Simulation summary

Within GGA-PBEsol, ScAgO2 (P6_3/mmc) (pressurized to 8 GPa) (remark: without LO-TO splitting) is found to have a maximum zone-center phonon frequency (no LO-TO splitting) of 717 cm^-1.

Within HSE12+SOC, Lu2OSeF2 (R-3m) ((11-20) plane strained biaxially by -2%) is found to have a computed energy band gap of 4.11 eV.

WHf3Te8 (P-6m2) was studied in r²SCAN+rVV10, where its min. optical phonon freq. at Γ (imag. as negative) equals 11.52 cm^-1.

Within GGA-PBEsol, CuAgB2S4 (I-4) is found to have an average electron effective mass of 0.57 m₀.

Within rSCAN, MgZnPbSnS4 (P2/m) (remark: doubtful: it includes the strain energy of another functional's geometry) is found to have an E_form of -0.79 eV/atom.

ordered In0.4Ga0.6P0.8Sb0.2 (R3m) ((0001) plane strained biaxially by +1.6%) was studied in PBE0, where its V/N equals 24.7 A^3/atom.

Within r²SCAN, Li5CuO4 (C2/m) (remark: without LO-TO splitting) is found to have a maximum zone-center phonon frequency (no LO-TO splitting) of 652 cm^-1.

Ca3W2N6 (I4/mmm) was studied in r²SCAN, where its unit-cell edge length a equals 3.885 Å, its c equals 19.68 Å, its density ρ equals 6.397 g/cc and its average nearest-neighbor distance equals 2.045 Å.

In the lab, unstrained As2Te3 (C2/m) shows a volume of 28.35 Å³/atom (300 K, diffraction). beta-As2Te3 (R-3m) (-4.5% uniaxial strain along [0001]) was studied in rVV10, where its V/N equals 29.0 A^3/atom.

Within r²SCAN, LaNiCuZn (R3m) (on the lattice of YNiCuZn) is found to have an average nearest-neighbor distance of 2.512 Å and an average distance from the La site to its 14 nearest neighbors of 3.082 Å.

Within SevenNet-0 (machine-learned potential), ordered HgS0.8Te0.2 (I-4m2) (at the lattice parameters of Cd5S4Te) (remark: without LO-TO splitting) is found to have a maximum zone-center phonon frequency (no LO-TO splitting) of 249 cm^-1.

Within HSE, Cs2AgF3 (Immm) is found to have a computed min. direct gap of 4.135 eV.